First-principles data

[DFT (r2SCAN)] Rb9V2P4F5 (Cmme): mean atomic volume = 28 A^3/atom
[DFT (r2SCAN)] CN3V4 (Pm-3m, #221), NM calculation: mean atomic volume = 9 A^3/atom
[r²SCAN+rVV10] PbO2 (Pnma): mean atomic volume = 14 A^3/atom [experiment: PbO2 (P42/mnm): volume = 13.88 Å³/atom (diffraction)]
[hybrid DFT (HSE06)] BiIO2Pb (I4mm, #107): mean atomic volume = 23 A^3/atom
[r²SCAN+U] NiTeO3·H2O (P21, #4): mean atomic volume = 12 A^3/atom
[DFT (r2SCAN)] Mo2O13V4 (C2/m, #12): mean atomic volume = 12 A^3/atom
[r²SCAN+rVV10] RbNi(SeH)Se (P21/m): mean atomic volume = 24 A^3/atom
[HSE06+D3] MnFe2O2F4 (P42/mnm): mean atomic volume = 11 A^3/atom
[DFT (r2SCAN)] Ca8O9Tl2 (R-3m, #166): mean atomic volume = 15 A^3/atom
[r²SCAN+rVV10] Bi4O12Ti3 (Fmm2, #42): mean atomic volume = 13 A^3/atom [experiment: Bi4O12Ti3 (Fmmm): volume = 12.97 Å³/atom (diffraction)]
[DFT (r2SCAN)] CLi4O4 (Cmcm, #63): mean atomic volume = 8 A^3/atom
[r²SCAN+rVV10] Cs2I6LiSc (R-3m, #166): mean atomic volume = 40 A^3/atom